Calculations on FeIrPtNi (P2/m) with PBE (remark: not the ground state) yield a density of states within about 0.2 eV of the Fermi energy of 1.071 states/eV per atom, an average Fermi velocity of 3.426 10⁵ m/s, a spin polarisation of the electronic states near the Fermi level of -27.46 % and a highest spin moment of any atom of 2.835 μB.

Calculations on Li2MgIn (Fm-3m) with PBEsol yield a density ρ of 3.480 g/cc, an average nearest-neighbor distance of 2.873 Å, an a-axis lattice constant of 6.634 Å and an average of the 8 shortest interatomic distances from the In site of 2.873 Å.

With PBE, we obtain for ScGaIn2O6 (R3) (strained +5.4% in shear between [11-20] and [0001]) an effective mass of electrons of 0.28 m₀.

Calculations on GeBi4Te7 (P-3m1) with MACE-MPA-0 (machine-learned potential) (remark: doubtful: it includes the strain energy of another functional's geometry) yield a heat of formation of -0.25 eV atom⁻¹. As measured, GeBi4Te7 (P-3m1) has a formation enthalpy of -231.7 kJ/mol (powder, 298 K, EMF of concentration cells).

With PBE, we obtain for Mn2AlB2 MAB phase (uniaxial strain ∥ [100]: +1.2%) an a-axis lattice constant of 2.928 Å, a lattice parameter b of 11.01 Å, a c of 2.825 Å, a density ρ of 5.779 g/cc, an average nearest-neighbor distance of 2.012 Å and a distance from boron to the closest atom in its first coordination shell of 1.751 Å. When Mn2AlB2 (orthorhombic Fe2AlB2-type MAB phase, Cmmm) is measured, a = 2.919, b = 11.06, c = 2.901 Å (ceramic, XRD Rietveld refinement, on the paper's own axes).

With LDA, we obtain for Cs2TiF6 (P-3m1) a theoretical band gap Eg of 5.00 eV.

Calculations on ordered Cd0.8Mg0.2Se (I-4m2) with PBEsol+D3(BJ) yield a volume of 27.5 A^3/atom.

Calculations on Ni9Al2Ge (P4/mmm) (+2.25% (100) biaxial strain, out-of-plane dimension fixed) with r2SCAN yield a highest spin moment of any atom of 0.396 μB.

Calculations on Pb5Ge3O8 (Cm) (at 1 GPa) with rev-vdW-DF2 yield an effective mass of electrons of 0.44 m₀.

Calculations on cubic perovskite BaCrO3 (Pm-3m) with LDA (remark: not the ground state) yield a magnetic moment of 0.38 Bohr magnetons per atom.

With PBE, we obtain for a free-standing 2D crystal of MnI2 an electron affinity (EA) of 4.06 eV.

Calculations on Li2Co3NbO8 (R-3m) with r2SCANh yield a theoretical lowest direct band-gap energy E_dir of 2.870 eV.

With r2SCAN+rVV10, we obtain for Pb2SnNb3O9 (P-3m1) a heat of formation of -2.18 eV atom⁻¹.

With PBEsol, we obtain for TlCl (Fm-3m) a VRH Poisson's ratio of 0.355, a vL (polycrystal) of 2.314 km/s, a S-wave velocity of the polycrystalline material of 1.096 km/s and an elastic Debye temperature θD of 116.2 K. In the lab, TlCl (CsCl type, Pm-3m) shows a Poisson's ratio of 0.33 (300 K, Hill average from single-crystal constants, ultrasonic pulse), a transverse speed of sound of 1.159 km/s (298 K, Hill average from single-crystal constants, ultrasonic pulse) and a Debye temperature of 125.6 K (300 K, from elastic constants, Hill average from single-crystal constants). In the lab, TlCl (Pm-3m) shows a longitudinal speed of sound of 2.26 km/s (298 K).

Calculations on ordered Pd2Ge0.75Si0.25 (Pmm2) (at a pressure of 4 GPa) with LDA yield a density of states within about 0.4 eV of the Fermi energy of 0.429 states/eV per atom.

With r2SCAN, we obtain for Ru4PbSi3 (R3) a volume of 14.7 A^3/atom.